Simulation summary

Bi2SiN2O2 (space group P-3m1)
functional: MACE-MPA-0 (machine-learned potential)
E_form: -0.41 eV atom⁻¹

MgLi2SiS2Se2 (space group C2)
functional: HSE06
E_form: -1.18 eV atom⁻¹

Pb5SSe4 (space group I4/m)
functional: PBEsol
E_form: -0.53 eV atom⁻¹

InGa2NAs2 (space group P3m1)
functional: PBEsol
E_form: 0.02 eV atom⁻¹

CsBrI6 (space group R-3m)
functional: PBEsol
E_form: -0.67 eV atom⁻¹

PtPd2Te3Se3 (space group R3)
functional: rev-vdW-DF2
E_form: -0.34 eV atom⁻¹

La2SnN2Se2 (space group I4/mmm)
functional: RPA@r²SCAN
E_form: -1.32 eV atom⁻¹

Hg2Mn6S7Se (space group P3m1)
functional: r²SCAN
remark: not the ground state
E_form: -0.82 eV atom⁻¹

TiZr3S6Se2 (space group R-3m)
functional: HSE06
remark: doubtful: it includes the strain energy of another functional's geometry
E_form: -1.59 eV atom⁻¹

GeBi2Te4 (space group R-3m)
functional: r²SCAN+rVV10
E_form: -0.19 eV atom⁻¹
observed: formation enthalpy = -149.8 kJ/mol (powder, 298 K, EMF of concentration cells)

Eu-Cu-Au-Pb compound Eu2CuAu3Pb4 (space group C222)
functional: PET-OMat-S (machine-learned potential)
remark: doubtful: it relaxed to a cell whose proportions differ from the given one's by over 8%
E_form: -0.23 eV atom⁻¹

niobium trisulfide (space group Cmcm)
functional: MACE-MPA-0 (machine-learned potential)
remark: doubtful: it includes the strain energy of another functional's geometry
E_form: -0.73 eV atom⁻¹

Ni-Mn compound Ni5Mn3 (space group I4/mmm)
functional: MACE-MPA-0 (machine-learned potential)
E_form: -0.04 eV atom⁻¹

HfSeS4 (space group P2/m)
functional: PET-OMAD-S+D3(BJ) (machine-learned potential)
E_form: -0.79 eV atom⁻¹

Hf5SSe9 (space group P3m1)
functional: r²SCAN
remark: doubtful: it includes the strain energy of another functional's geometry
E_form: -1.58 eV atom⁻¹

InSeCl7 (space group P1)
functional: r²SCAN+D3(BJ)
E_form: -0.86 eV atom⁻¹

Mg-Ir-Ga compound Mg2Ir3Ga (space group R-3m)
functional: HSE06
E_form: -0.37 eV atom⁻¹

MgCdCl2 (space group R-3m)
functional: HSE06
remark: doubtful: it includes the strain energy of another functional's geometry
E_form: -1.35 eV atom⁻¹

Nb-W-Ru-Co compound NbWRu2Co2 (space group Imm2)
functional: r²SCAN
E_form: 0.06 eV atom⁻¹

Sn3Pb3C4Ge2 (space group Pmm2)
functional: HSE06
remark: doubtful: it includes the strain energy of another functional's geometry
E_form: 1.00 eV atom⁻¹

ruthenium trioxide (space group R-3c)
functional: RPA@r²SCAN
E_form: -0.57 eV atom⁻¹

Y2GeCl2 (space group R-3m)
functional: RPA@r²SCAN
E_form: -1.88 eV atom⁻¹

Cu3SbS4 (space group Amm2), Imm2-ordered
functional: HSE06
remark: doubtful: it includes the strain energy of another functional's geometry
E_form: -0.18 eV atom⁻¹
observed: Cu3SbS4 (I-42m): formation enthalpy = -248 kJ/mol (powder, 298 K, EMF)

HoLa2O4Cl (space group P4/mmm)
functional: r²SCAN
E_form: -3.61 eV atom⁻¹

MgCdZn2Se4 (magnesium cadmium zinc selenide) (space group I-42m)
functional: PBEsol
E_form: -0.76 eV atom⁻¹

Co-Fe compound CoFe6 (space group R-3m)
functional: r²SCAN
remark: doubtful: it includes the strain energy of another functional's geometry
E_form: 0.71 eV atom⁻¹

Ba-Y-Pt compound BaYPt4 (space group F-43m)
functional: r²SCAN-L
E_form: -0.86 eV atom⁻¹

BiO2 (space group Fm-3m)
functional: rSCAN
remark: doubtful: it includes the strain energy of another functional's geometry
E_form: -1.01 eV atom⁻¹

NaInMoF6 (sodium indium molybdenum fluoride) (space group P312)
functional: r²SCAN
remark: doubtful: the cell isn't fully relaxed
E_form: -2.59 eV atom⁻¹

Ni2Pd8Ga (space group C2/m), spins ferromagnetic
functional: LDA
remark: doubtful: it includes the strain energy of another functional's geometry
E_form: -0.14 eV atom⁻¹

ZnAg2Mn2O6 (zinc silver manganese oxide) (space group R-3)
functional: HSE06
E_form: -1.17 eV atom⁻¹

Zr2AuZn3 (space group R-3m)
functional: PET-OMat-S (machine-learned potential)
E_form: -0.34 eV atom⁻¹